DFT-PBEsol predicts that CaIrPtSi₂ in I4̄m2 has an average volume per atom of 16.5 A^3/atom.
DFT-PBEsol gives LiS₈ in C2 an average volume per atom of 20.5 A^3/atom.
MS0 predicts that BeSnGe2P4 in I-4 has an average volume per atom of 20.7 A^3/atom.
DFT-PBEsol gives CdHg₂Zn₃Se₆ in P3m1 an average volume per atom of 25.4 A^3/atom.
SevenNet-l3i5 (machine-learned potential) predicts that YNiAuZn in R3m (+1.5% biaxial strain in the (0001) plane) has an average volume per atom of 18.8 A^3/atom.
DFT (r2SCAN) predicts that BaMgCu2P2 in P-3m1 (-1% biaxial strain in the (11-20) plane) has an average volume per atom of 18.5 A^3/atom.
PET-MAD-S 1.6 (machine-learned potential) gives HfTa₂V₃C₆ in P4/mmm an average volume per atom of 10.4 A^3/atom.
MEAM (force field) predicts that Mn in R3̄m (+1% biaxial strain in the (0001) plane) has an average volume per atom of 12.6 A^3/atom. When unstrained Mn (I-43m) is measured, the volume is 12.21 Å³/atom (298 K, diffraction).
DFT-PBEsol predicts that ZrOsIrAl in F4̄3m has an average volume per atom of 15.4 A^3/atom.
hybrid DFT (HSE06) predicts that In₅GaAsPSb₄ in Cm has an average volume per atom of 31.1 A^3/atom.
hybrid DFT (HSE06) gives Y₄S₅Te in C2/m an average volume per atom of 27.7 A^3/atom.
MACE-MPA-0 (machine-learned potential) predicts that V2O in P-3m1 has an average volume per atom of 13.5 A^3/atom.
r2SCAN+SOC gives Hf5AlN4 in I4/m (at 6 GPa) an average volume per atom of 12.8 A^3/atom.
DFT-PBEsol gives In₃Al₂As₅ in R3m an average volume per atom of 26.0 A^3/atom.
PET-OMat-S (machine-learned potential) predicts that Ga₂AlP₃ in I4̄m2 (+2% biaxial strain in the (001) plane) has an average volume per atom of 21.3 A^3/atom.
hybrid DFT (HSE06) gives InLiSn in F4̄3m an average volume per atom of 22.7 A^3/atom. Experimentally, it has a volume of 24.80 Å³/atom (diffraction).